Computed values

formula & space group & system & lab value & functional & volume [Å³/atom] \\
\hline
SnSrF$_6$ & Fm$\bar{3}$m & - & - & r2SCAN & 21.1 \\
beta-trisilicon tetranitride & P6$_3$/m & - & volume = 10.40 Å³/atom (295 K, diffraction) & GFN1-xTB (tight binding) & 11.3 \\
SnGe$_{12}$Si$_3$ & P3m1 & (0001) plane strained biaxially by +3% & - & HISS & 23.8 \\
TlAgS & P$\bar{6}$m2 & - & - & MACE-MPA-0 (machine-learned potential) & 25.8 \\